B2 Be1 Na2 O5 (space group C2/c) | PBE | cell volume per atom 10.9 Å³ per atom [experiment: volume = 10.51 Å³/atom (293 K, diffraction)]
F3 Li1 Ni1 (space group R-3) | r2SCAN+U | magnetic moment per atom 0.00 μB per atom
Ag2 As1 K1 Se4 (space group I-42m) | r2SCAN+rVV10 | ΔHf -0.40 eV/atom
Cl2 Cs3 I1 (space group P4/mmm) | DD-r2SCANH with spin-orbit coupling | computed band gap 6.11 eV
Ba1 Cd1 Te2 (space group I4/mcm) | HSE06 | ΔHf -1.25 eV/atom
Bi4 O12 Ra3 (space group Im-3m) | r²SCAN | magnetic moment per atom 0.00 μB per atom
NaLuS2 (sodium lutetium sulfide) (space group R-3m) | r2SCAN+rVV10 | calculated density 5.12 g/cm³ | E_compound − E_competing phases -182 meV per atom | crystal binding energy relative to isolated atoms 5.09 eV/atom
Ca2 H2 Na1 Sb1 (space group Cmcm) | r²SCAN | cell volume per atom 21.4 Å³ per atom
PdCl2 (palladium chloride) (space group Imma) | HSE06 | computed lowest direct bandgap 2.57 eV
Ag1 Fe3 O6 (space group C2/m) | r2SCAN+U | magnetic moment per atom 0.30 μB per atom
Pt2GeSiTe2 (space group P21) | r2SCAN+rVV10 | magnetic moment per atom 0.00 μB per atom
LiPtIn2 (space group Fm-3m) | PBE | cell volume per atom 18.1 Å³ per atom
Fe1 Sb1 V1 (space group F-43m) | r2SCAN+rVV10 | ΔHf -0.13 eV/atom
B4 Fe4 La1 (space group P4_2/n) | PBE | magnetic moment per atom 0.05 μB per atom
Na3ScBr6 (space group P21/c) | PBE | ΔHf -1.63 eV/atom
CrCl3 (chromium(III) chloride) (space group R-3c) | r2SCAN+rVV10 | largest local moment 2.72 μ_B | net magnetization 0.43 T | energy of the lowest non-ferromagnetic order relative to the ferromagnetic state 5 meV per magnetic atom [experiment: CrCl3 (phase not stated): saturation magnetisation = 0.388 T (1.5 K); CrCl3 (vacancy-ordered CdCl2 type): ordered moment = 3 μB (for Cr)]